First-principles data

In2Al3As2Sb3 (R3m)
functional: SevenNet-0 (machine-learned potential)
remark: without LO-TO splitting
highest zone-center phonon: 301 cm⁻¹

CaNa2SiSTe3 (Cm)
functional: hybrid DFT (HSE06)
remark: without LO-TO splitting
highest zone-center phonon: 505 cm⁻¹

HfV2Rh9 (P-3m1)
functional: DFT (r2SCAN)
remark: without LO-TO splitting
highest zone-center phonon: 267 cm⁻¹

zirconium disulfide (R-3m)
functional: rVV10
remark: without LO-TO splitting
highest zone-center phonon: 311 cm⁻¹
measured: ZrS2 (1T trigonal, P-3m1): highest zone-centre phonon = 334 cm⁻¹ (300 K, micro-Raman spectroscopy)

Hg4SiGe3Te4 (P3m1), -1.5% (0001) biaxial strain
functional: DFT (PBEsol)
remark: without LO-TO splitting
highest zone-center phonon: 234 cm⁻¹

antifluorite magnesium silicide, uniaxially strained by -1.2% along [001]
functional: DFT (PBEsol)
remark: without LO-TO splitting
highest zone-center phonon: 286 cm⁻¹
measured: unstrained Mg2Si (Fm-3m): highest zone-centre phonon = 267 cm⁻¹ (at 300 K)

Zn2HgPI3 (Pm)
functional: DFT (r2SCAN)
remark: without LO-TO splitting
highest zone-center phonon: 385 cm⁻¹

SrSc2S4 (I422)
functional: r2SCAN+D3(BJ)-ATM
remark: without LO-TO splitting
highest zone-center phonon: 404 cm⁻¹